Simulation summary

| crystal | space group | system | observed | theory | remark | result |
|---|---|---|---|---|---|---|
| AgSbTeSe | R3m | - | - | PET-OMAD-S (machine-learned potential) | - | ΔH_f -0.1 eV per atom |
| ordered Cd₀.₇₅Zn₀.₂₅Te | P3m1 | - | - | PBE0@PBE | - | calculated smallest direct gap 2.241 eV |
| AlN | Fm3̄m | -3% biaxial strain in the (001) plane | AlN (F-43m): smallest direct gap = 5.93 eV (film, spectroscopic ellipsometry) | PBE | - | calculated smallest direct gap 5.617 eV |
| PtSn4 | Ccce | -3% uniaxial strain along [001] | unstrained PtSn4 (orthorhombic PtSn4 type, Ccce): band gap = 0 eV (metallic, no gap) | r²SCAN | - | calculated bandgap energy 0.0 eV |
| NbZrCN | P4/mmm | - | - | r²SCAN | - | DOS within ~0.2 eV of E_F 0.363 states/eV per atom; average Fermi velocity 7.820 10⁵ m/s |
| spinel In₅AgS₈ | - | -1% biaxial strain in the (001) plane | - | PBEsol | - | energy difference ΔE with respect to the unstrained lattice 0.816 meV atom⁻¹; average in-plane stress (tensile positive) -0.561 GPa |
| cubic HfPbO₃ | Pm3̄m | - | - | CHGNet 0.3.0 (machine-learned potential) | without LO-TO splitting | highest phonon wavenumber at q = 0 (without LO–TO splitting) 529 1/cm |
| NaTl-type ZnLi | - | - | - | LDA | - | lowest zone-centre optic mode frequency (negative when imaginary) 176.9 1/cm |